With HSE06@PBE, we obtain for Ga₅AlP₃As₃ [Pmm2] a calculated bandgap energy of 2.0 eV. With GW (G₀W₀@PBE), we obtain for 2H-ScCuO₂ (external pressure of 3 GPa) a calculated bandgap energy of 3.5 eV. Measurements on ScCuO2 (phase not stated) at ambient pressure find an optical gap of 3.3 eV. Calculations on Ta₇WC₆Si₂ [Cm] (+0.8% uniaxial strain parallel to [001]) with GGA-PBEsol yield a calculated bandgap energy of 0.0 eV. Calculations on NbWCo₆ [P6̄m2] with GGA-PBE yield a calculated bandgap energy of 0.0 eV. With GW (G₀W₀@PBE), we obtain for ZrSnO₄ [P3̄m1] ((0001) biaxial strain, ε = +1.5%) a calculated bandgap energy of 3.2 eV. With r²SCAN+D3(BJ), we obtain for GaAlNP [Pmm2] (under biaxial strain of +2% in the (001) plane, other dimensions fixed) a calculated bandgap energy of 0.2 eV. Calculations on PbGe₁₁ [P3m1] with GGA-PBE yield a calculated bandgap energy of 0.0 eV. With DFT-LDA, we obtain for InHF₂ [P4/mmm] a calculated bandgap energy of 0.7 eV. With HSE06@PBE, we obtain for yttrium trichloride [R3̄] (external pressure of 1 GPa) a calculated bandgap energy of 6.0 eV. With PBE+D3(BJ), we obtain for Cu₂InGaS₄ [I4̄] a calculated bandgap energy of 0.5 eV. Calculations on zirconium disulphide [Pca2₁] (+1.5% uniaxial deformation along [100], cell otherwise fixed) with r²SCAN yield a calculated bandgap energy of 1.2 eV. Experimentally, unstrained ZrS2 (1T octahedral layered, P-3m1) has a band gap of 1.68 eV. Calculations on copper thiogallate [R3m] with revPBE+D3(BJ) yield a calculated bandgap energy of 0.4 eV. Measurements on CuGaS2 (chalcopyrite, I-42d) find a band gap of 2.5 eV (298 K). Calculations on α-tin(II) oxide [P4/nmm] (initial space group Cmce) with PBE+D3(BJ) yield a calculated bandgap energy of 0.0 eV. In the lab, it shows a band gap of 0.7 eV. Calculations on double perovskite BaLaMn₂O₆ (ferromagnetic (001) planes stacked antiferromagnetically) with DFT-LDA yield a calculated bandgap energy of 0.0 eV. With r²SCAN, we obtain for monoclinic disodium carbonate (under biaxial strain of +3.6% in the (100) plane, other dimensions fixed) a calculated bandgap energy of 4.2 eV. Calculations on Cd₄SeTe₃ [R3m] (under biaxial strain of +3% in the (101̄0) plane, other dimensions fixed) with SCAN yield a calculated bandgap energy of 0.5 eV. Calculations on Ni6GeSi2 [P-62m] with DFT-LDA yield a calculated bandgap energy of 0.0 eV. Calculations on hafnium germanate [I4̄m2] with HSE06@PBE yield a calculated bandgap energy of 4.9 eV. With GGA-PBEsol, we obtain for TaVC₂ [P4/mmm] (in the TaVN₂ lattice) a calculated bandgap energy of 0.0 eV. With WC, we obtain for lead titanium oxide [P4mm] ((100) biaxial strain, ε = +1.2%) a calculated bandgap energy of 1.6 eV. Calculations on PtNiAlAs [Pmn2₁] ((001) biaxial strain, ε = +1.5%) with r²SCAN yield a calculated bandgap energy of 0.0 eV. Calculations on β-MgPd₃ [Pm3̄m] with GGA-PBEsol yield a calculated bandgap energy of 0.0 eV. Calculations on Ga2PAs [Cm] with HSE06@PBE yield a calculated bandgap energy of 1.6 eV. Measurements on Ga2PAs (alloy, F-43m) find a band gap of 2.0 eV (300 K). With rev-vdW-DF2, we obtain for SnGeSe₄ [P3̄m1] a calculated bandgap energy of 0.0 eV.